Task: estimate the DFT-LDA result for WNbSe2S2 (P3m1) ((2,2) superlattice) (remark: doubtful).
Answer: DOS near EF (about ±0.4 eV) 0.386 states/eV per atom

Q: What does PW91 give for WTaSiGe (Pmm2) ((1,1) superlattice)?
A: The DOS near EF (about ±0.4 eV) is 0.489 states/eV per atom.

Task: estimate the DFT (PBEsol) result for PdIr (P4/mmm) ((1,1) superlattice).
Answer: DOS near EF (about ±0.4 eV) 1.292 states/eV per atom, G_VRH 133.1 GPa, polycrystalline Young's modulus (Hill) 347.0 GPa, direction-averaged Drude plasma frequency 7.704 eV, bare in-plane plasma frequency ωp,ab 7.763 eV and free-carrier plasma energy in the c direction 7.587 eV

Task: estimate the LAK result for TiTaV2C4 (P2/m) ((1,1) superlattice) (remark: doubtful: the average over energy may be far from the value at the Fermi level itself, and can even change the other way).
Answer: DOS near EF (about ±0.4 eV) 0.403 states/eV per atom

Q: What does DFT (PBE) give for Mn6ZnHgCN (P4/mmm) (2 + 2 superlattice)?
A: The DOS near EF (about ±0.4 eV) is 0.733 states/eV per atom and the spin polarisation near the Fermi level is -19.32 %.

Q: What does BLYP give for TlYAuAgO4 (P3m1) ((1,1) superlattice) (remark: doubtful)?
A: The DOS near EF (about ±0.4 eV) is 0.096 states/eV per atom.

Task: estimate the DFT (r2SCAN) result for VTiMoNbSi4 (Pmm2) ((2,2) superlattice).
Answer: DOS near EF (about ±0.4 eV) 0.520 states/eV per atom

Q: What does DFT (r2SCAN) give for VHfO4 (P-421m) ((2,2) superlattice)?
A: The DOS near EF (about ±0.4 eV) is 0.344 states/eV per atom, the spin polarisation near the Fermi level is 100 % and the highest spin magnetic moment among all atomic sites is 1.084 μ_B.

Task: estimate the PBE+D3(BJ)-ATM result for WTiO4 (Cmmm) ((1,1) superlattice).
Answer: DOS near EF (about ±0.4 eV) 0.553 states/eV per atom

Q: What does DFT (PBE) give for BaLi2Si (Pmmn)?
A: The DOS near EF (about ±0.4 eV) is 0.201 states/eV per atom.

Experimentally, Ir (Fm-3m) has a product of resistivity and mean free path of 3.8 10⁻¹⁶ Ω m² (film, 295 K, by Fuchs' model, Fuchs-Sondheimer fit of resistivity against thickness).
Q: What does DFT (PBE) give for Ir?
A: The DOS near EF (about ±0.4 eV) is 0.991 states/eV per atom, the direction-averaged Drude plasma frequency is 10.37 eV and the orientation-averaged ρλ product is 3.746 10⁻¹⁶ Ω m².

Q: What does DFT (PBEsol) give for Nb2Ta2C2TeS (Pmn21) ((2,2) superlattice) (remark: doubtful: the average over energy may be far from the value at the Fermi level itself, and can even change the other way)?
A: The DOS near EF (about ±0.4 eV) is 0.268 states/eV per atom.

Task: estimate the DFT (PBE) result for Pt (I4/mmm).
Answer: DOS near EF (about ±0.4 eV) 1.145 states/eV per atom

Q: What does PBE+D3(BJ) give for ordered Zr0.5Ti0.5Se2 (P-3m1)?
A: The DOS near EF (about ±0.4 eV) is 0.270 states/eV per atom, the G_VRH is 27.90 GPa, the polycrystalline Young's modulus (Hill) is 67.47 GPa, the elastic modulus C11 is 108.4 GPa, the elastic modulus C12 is 22.02 GPa and the elastic modulus C13 is 13.21 GPa.

Task: estimate the DFT (PBE) result for BiSrBa3Sb (Pmmm) ((2,2) superlattice).
Answer: DOS near EF (about ±0.4 eV) 0.528 states/eV per atom

Task: estimate the revPBE result for LuScPBi (P2/m) (1 + 1 superlattice).
Answer: DOS near EF (about ±0.4 eV) 0.418 states/eV per atom

Task: estimate the DFT-LDA result for HfZrSeTe3 (P3m1) (2 + 2 superlattice).
Answer: DOS near EF (about ±0.4 eV) 0.297 states/eV per atom

Task: estimate the r2SCAN+rVV10 result for Sn4CuAgNiCo (Pm) ((2,2) superlattice) (remark: doubtful: the k-mesh, or the interpolation on it, may be too coarse).
Answer: DOS near EF (about ±0.4 eV) 0.471 states/eV per atom

Task: estimate the rev-vdW-DF2 result for ordered Hf0.5Ti0.5Si (P21/c) ((2,2) superlattice).
Answer: DOS near EF (about ±0.4 eV) 0.363 states/eV per atom

Q: What does DFT-LDA give for Co2LaGe2 (I4/mmm)?
A: The DOS near EF (about ±0.4 eV) is 0.883 states/eV per atom.

Task: estimate the DFT (PBEsol) result for ordered W0.5Mo0.5N (P63/mmc).
Answer: DOS near EF (about ±0.4 eV) 0.364 states/eV per atom

Task: estimate the RPBE result for AlMnIn2O6 (P-6m2) ((1,1) superlattice).
Answer: DOS near EF (about ±0.4 eV) 0.088 states/eV per atom, spin polarisation near the Fermi level -0.63 % and highest spin magnetic moment among all atomic sites 3.385 μ_B

Q: What does revPBE give for CoFe2Ni (P-6m2)?
A: The DOS near EF (about ±0.4 eV) is 1.148 states/eV per atom, the spin polarisation near the Fermi level is -61.31 % and the highest spin magnetic moment among all atomic sites is 2.593 μ_B.

Task: estimate the DFT (PBEsol) result for ordered Hf0.5Ti0.5B (Pmc21).
Answer: DOS near EF (about ±0.4 eV) 0.526 states/eV per atom

Task: estimate the DFT-LDA result for ordered PtGe0.5Si0.5 (Pmn21).
Answer: DOS near EF (about ±0.4 eV) 0.254 states/eV per atom

Task: estimate the DFT-LDA result for Re4S2Se5Te (P3m1).
Answer: DOS near EF (about ±0.4 eV) 0.667 states/eV per atom

Q: What does LDA (VWN) give for Zr4C2SeS (P-6m2) ((1,1) superlattice)?
A: The DOS near EF (about ±0.4 eV) is 0.246 states/eV per atom.

Task: estimate the BLYP result for SnIn5Cu2 (P4mm).
Answer: DOS near EF (about ±0.4 eV) 0.457 states/eV per atom

Q: What does vdW-DF-cx give for Pd (remark: doubtful)?
A: The DOS near EF (about ±0.4 eV) is 1.632 states/eV per atom.

Task: estimate the DFT (PBEsol) result for CuPtRuTi (Pmmm) (remark: doubtful).
Answer: DOS near EF (about ±0.4 eV) 0.702 states/eV per atom

Q: What does DFT (PBEsol) give for Cu2AgCo (I4/mmm) (remark: not the ground state)?
A: The DOS near EF (about ±0.4 eV) is 1.031 states/eV per atom, the spin polarisation near the Fermi level is -72.12 % and the highest spin magnetic moment among all atomic sites is 1.474 μ_B.

Task: estimate the DFT (PBEsol) result for NiCoSi4 (P4/mmm).
Answer: DOS near EF (about ±0.4 eV) 0.194 states/eV per atom